DFT results

ZrSn<sub>2</sub>S<sub>6</sub> (C2/m, No. 12)
functional: HISS
calculated band-gap energy: 1.52 eV

Cs4Cu3Ag (Pmm2), +2% biaxial strain in the (001) plane
functional: HISS
calculated band-gap energy: 0.00 eV

MgOF (C2/m, No. 12)
functional: DFT-r2SCAN
calculated band-gap energy: 4.50 eV

InAl<sub>4</sub>N<sub>5</sub> (R-3m, No. 166)
functional: DFT-HSE06
calculated band-gap energy: 4.25 eV
lab value: Al0.8In0.2N (alloy, P63mc): band gap 4.24 eV (film, along c, 300 K, spectroscopic ellipsometry)

Sn<sub>3</sub>Ge<sub>2</sub>Si<sub>7</sub> (Cm, No. 8)
functional: DFT-HSE06
calculated band-gap energy: 0.33 eV

sphalerite zinc selenide, ε<sub>biax</sub> = +2% in the (110) plane
functional: r2SCAN+D3(BJ)
calculated band-gap energy: 1.63 eV
lab value: unstrained ZnSe (zincblende, F-43m): band gap 2.7 eV (298 K)

WTiSiGe (Pmm2, No. 25)
functional: DFT (LDA)
calculated band-gap energy: 0.00 eV

1T-tin diselenide
functional: DD-r2SCANH
calculated band-gap energy: 1.45 eV
lab value: band gap 1.0 eV (1T layered hexagonal (trigonal), optical absorption)